Simulation summary

## BeZr6I12 (R-3)
HSE06 results
calculated energy gap: 1.4 eV

## intermetallic SmTl3 (Pm-3m)
PBE results
remark: 4f levels left out
calculated energy gap: 0.0 eV

## Ga3Al2As3Te3 (P31m)
HSE06 results
calculated energy gap: 1.2 eV

## potassium copper gold chloride K2CuAuCl6 (C2/m)
HSEsol results
calculated energy gap: 1.5 eV

## V2Tc2O9 (C2/m)
r2SCAN+U results
calculated energy gap: 0.5 eV

## barium lead thorium oxide Ba2PbThO6 (Fm-3m)
HSE06 results
calculated energy gap: 4.0 eV

## lithium silicide Li13Si3 (Pm-3m)
PBE results
calculated energy gap: 0.0 eV

## potassium copper palladium oxide KCu3PdO6 (R-3m)
r2SCAN results
calculated energy gap: 0.0 eV

## Te2O5 (P-1)
r2SCAN+D4 results
calculated energy gap: 3.1 eV

## lithium nickel beryllium silicide LiNiBeSi (I4/mmm)
r2SCAN results
calculated energy gap: 0.0 eV

## CsZn2AlTe4 (Ama2)
r2SCAN results
calculated energy gap: 1.9 eV

## RbCuC2 (P4/mmm)
r2SCAN+rVV10 results
calculated energy gap: 1.9 eV

## zinc beryllium nitride ZnBe2N2 (R3m)
an optimally tuned hybrid with spin-orbit coupling results
calculated energy gap: 3.8 eV

## PbHfF6 (P21/m)
HSE06 results
calculated energy gap: 7.0 eV

## potassium sodium chloride KNa3Cl4 (Pm-3m)
r2SCAN0 results
calculated energy gap: 7.4 eV

## rubidium molybdenum oxide Rb2MoO4 (P-421c)
HSE06 results
calculated energy gap: 6.1 eV

## HF (Cmc21)
r2SCAN results
calculated energy gap: 8.9 eV

## V2P2O7 (C2/m)
r2SCAN+rVV10 results
calculated energy gap: 2.7 eV

## lithium palladium scandium telluride LiPd2ScTe2 (P-4m2)
r2SCAN results
calculated energy gap: 0.2 eV

## sodium tin germanide Na2SnGe (P1)
r2SCAN results
calculated energy gap: 0.0 eV

## barium lanthanum bismuth oxide Ba2LaBiO6 (R-3)
r2SCAN results
calculated energy gap: 2.8 eV
measured: Ba2LaBiO6 (C2/m): band gap 1.6 eV (optical absorption)

## intermetallic LuCuSn (F-43m)
PBE results
calculated energy gap: 0.0 eV

## lithium calcium sulfide Li4CaS3 (P-43m)
HSE06 results
calculated energy gap: 2.1 eV

## (C3H3N3)2(I2) (P-1)
HSE06 results
calculated energy gap: 3.6 eV

## copper rhodium telluride CuRhTe (P4/nmm)
r2SCAN+rVV10 results
calculated energy gap: 0.0 eV

## LiCo3Ge2O8 (C2/c)
r2SCAN+U results
calculated energy gap: 0.7 eV

## Mn5Ge3B (P63/mcm)
r2SCAN results
calculated energy gap: 0.0 eV

## strontium iron tantalum oxide Sr2FeTaO6 (I4/m)
r2SCAN+U results
calculated energy gap: 2.7 eV
measured: Sr2FeTaO6 (alloy, Pnma): band gap 2.08 eV (nanostructure, diffuse reflectance)

## sodium vanadium molybdenum oxide NaVMoO6 (Cm)
HSE06 results
calculated energy gap: 4.2 eV

## tin phosphide SnP3 (R-3m)
PBE results
calculated energy gap: 0.0 eV

## Co4GeSi3 (R3)
r2SCAN results
calculated energy gap: 0.0 eV

## Rb2Al2Se3S (C2/c)
HSEsol results
calculated energy gap: 3.9 eV